Simulation summary

With rigid-ion Morse (force field), we obtain for barium aluminum tin oxide (BaAl2Sn2O8) (P-3, No. 147) a volume per atom of 17 Å³ per atom.
Calculations on Tl2AlF6 (C2/m) with DFT (PBEsol) yield a mass density of 6.730 g/cm^3, an average distance from each atom to its closest neighbor of 1.945 Å, a unit-cell parameter a of 7.037 Å, a b lattice parameter of 7.409 Å, a c lattice constant of 5.712 Å and a lattice angle β of the conventional cell of 114.4 deg.
Calculations on yttrium tungsten oxide (Y6WO12) (R-3, No. 148) with hybrid DFT (HSE06) yield a calculated minimum direct energy gap of 4.562 eV and a 50th-percentile optical transition energy of 10.28 eV.
With PET-OMat-S (machine-learned potential), we obtain for MgSnC2N4 (R-3m, No. 166) an elastic tensor component C44 of 6.87 GPa, a Hill-averaged Poisson ratio of 0.423, a longitudinal wave speed c_L in a polycrystal of 5.026 km/s, a v_t (polycrystal) of 1.831 km/s and an elastic Debye temperature θ_D of 257.9 K.
With PET-OMAD-S (machine-learned potential), we obtain for B4P2NSb (P3m1, No. 156) an elastic tensor component C11 of 82.54 GPa, an elastic tensor component C12 of 278.4 GPa, an elastic tensor component C13 of 65.16 GPa, an elastic tensor component C33 of 400.3 GPa and an elastic tensor component C44 of 73.51 GPa.
Calculations on Co3Pd intermetallic (P6_3/mmc, No. 194) (magnetic ordering: ferromagnetic) with DFT (LDA) yield a magnetic moment per atom of 1.4 μB/atom.
Calculations on Mn4FeRu3Ni4Al4 (P-43m, No. 215) (in the unit cell of Mn4FeRu3Ni4Ga4) with DFT (PBEsol) yield a density of electronic states g(E) within roughly 0.4 eV on either side of the Fermi level of 0.712 states/eV per atom, a degree of spin polarisation around E_F of 53.97 % and a maximum atom-resolved spin moment of 2.972 μB.
Calculations on FeCo2Ga3 intermetallic (P4/mmm, No. 123) (biaxial ε_∥ = +1%, (001) plane) with DFT (r2SCAN) yield a magnetic moment per atom of 0.5 μB/atom.
Calculations on ordered Cs0.5Rb0.5CdSb0.5As0.5 (Imm2, No. 44) with PET-OMAD-S (machine-learned potential) yield a volume per atom of 32 Å³ per atom.
With PBEsol+DMFT, we obtain for Fe6InSb (P4/mmm) (+3.6% biaxial strain in the (001) plane, other dimensions held) a largest persistent d-electron local moment in the paramagnet of 2.219 μB and a largest instantaneous d-shell magnetic moment of 2.553 μB.
Calculations on Si6H22N2O6P2 (P2_1/c, No. 14) with MACE-MPA-0+D3(BJ) (machine-learned potential) (remark: doubtful: it relaxed to a cell whose proportions differ from the given one's by over 8%) yield an arithmetic mean of the Voigt and Reuss shear moduli of 6.02 GPa, a Young's modulus (Voigt–Reuss–Hill average) of 15.69 GPa and a Hill-averaged Poisson ratio of 0.304.
With GLLB-SC, we obtain for 2H-zinc monoselenide (-1.5% uniaxial strain parallel to [11-20]) a calculated VBM–CBM gap of 2.2 eV. Experiment gives ZnSe (P63mc) a band gap of 2.87 eV (at 15 K, by transmission spectroscopy, on a single crystal).
With DFT (PBEsol), we obtain for Ag2Cu2Zn intermetallic (R-3m, No. 166) a calculated VBM–CBM gap of 0.0 eV.
Calculations on MnCo2Sn intermetallic (Fm-3m, No. 225) (+2% uniaxial strain parallel to [110]) with DFT (PBEsol) yield an orbital moment of the most magnetic element of 0.020 μB, an elastic strain energy of 3.504 meV atom⁻¹ and a longitudinal stress in uniaxial tension (+) or compression (−) of 4.556 GPa.
Calculations on VPt3 (Pm-3m) with r2SCAN+rVV10 yield a density of electronic states g(E) within roughly 0.2 eV on either side of the Fermi level of 0.944 states/eV per atom, an average v_F of 2.939 10⁵ m/s, a degree of spin polarisation around E_F of 63.69 % and a maximum atom-resolved spin moment of 1.673 μB. When VPt3 (phase not stated) is measured, the ordered moment is 1 μB (for V, 1.7 K, atomically ordered).
With DFT (r2SCAN), we obtain for tungsten titanium telluride (W2TiTe6) (P-6m2, No. 187) a density of electronic states g(E) within roughly 0.2 eV on either side of the Fermi level of 0.164 states/eV per atom.
Calculations on Hg5Se4Te (R3m) (-3% biaxial strain in the (0001) plane) with DFT (r2SCAN) yield a strain along the (0001) plane normal of 2.789 %.
Calculations on indium gallium aluminum nitride (In5GaAlN7) (R3m, No. 160) with HSE03 yield a calculated minimum direct energy gap of 1.451 eV.
Calculations on CaSn2Bi2 (R-3m) (-1% biaxial strain in the (10-10) plane) with PET-OMAD-S (machine-learned potential) yield a volume per atom of 31 Å³ per atom.
With SevenNet-l3i5 (machine-learned potential), we obtain for Sr9Te2SeC9 (P-62m) a lowest zone-center optical phonon frequency (negative if imaginary) of 50.42 cm-1.
Calculations on ordered SnSe0.75Te0.25 (Cmmm, No. 65) (biaxial ε_∥ = -1.2%, (010) plane) with PET-OMat-S (machine-learned potential) yield an elastic strain energy of 3.162 meV atom⁻¹ and an average in-plane stress (σ_xx + σ_yy)/2 (tensile > 0) of -1.508 GPa.
With hybrid DFT (HSE06), we obtain for rubidium mercury indium telluride (RbHg2InTe4) (I222, No. 23) a calculated minimum direct energy gap of 2.120 eV.
With HISS, we obtain for La3Pt2N3P2 (I4/mmm) a volume per atom of 17 Å³ per atom.
Calculations on AgGaP2Se6 (P-31c, No. 163) (biaxial ε_∥ = +1%, (0001) plane) with HSE06+D3 yield a calculated minimum direct energy gap of 1.521 eV. Experiment gives unstrained AgGaP2Se6 (α, orthorhombic, Pbca) a band gap of 2.6 eV.
Calculations on Cs4Pd2Te3Se (C2/m) (Cm order with 0% unlike pairs) with MACE-MPA-0 (machine-learned potential) yield a bulk modulus K of 20 GPa.
Calculations on InSb3STe5 (Cm, No. 8) with rVV10 yield a formation enthalpy of -0.2 eV atom⁻¹.
With MGGAC, we obtain for sodium chromium selenide (NaCrSe2) (P-3m1, No. 164) (remark: doubtful) a conduction-band effective mass of 0.53 m_0.
With DFT (PBEsol), we obtain for SnGaH5 (Immm) a density of electronic states g(E) within roughly 0.2 eV on either side of the Fermi level of 0.163 states/eV per atom.
With MACE-MPA-0 (machine-learned potential), we obtain for Ti2AuAl (I4/mmm) a formation enthalpy of -0.5 eV atom⁻¹.
With DFT (PBEsol), we obtain for Co3Pt (I4/mmm) (-3% uniaxial strain along [001]) a density of electronic states g(E) within roughly 0.2 eV on either side of the Fermi level of 1.122 states/eV per atom, a degree of spin polarisation around E_F of -66.72 %, a maximum atom-resolved spin moment of 1.742 μB, a spin-orbit-induced magnetic anisotropy energy (positive for an easy axis) of 0.088 meV atom⁻¹, a magnetocrystalline anisotropy energy per unit volume (positive values favor an easy axis) of 1.210 MJ/m³ and an orbital moment of the most magnetic element of 0.062 μB. In experiments on unstrained Co3Pt (hexagonal, P63/mmc), the magnetic anisotropy constant is 2.1 MJ/m³ (298 K).
With SevenNet-l3i5 (machine-learned potential), we obtain for chromium nitride (Cr6N) (P-31m, No. 162) a formation enthalpy of 0.0 eV atom⁻¹.
With BLYP, we obtain for RuP4 (C2221) (on the lattice of FeP4) a conduction-band effective mass of 0.34 m_0.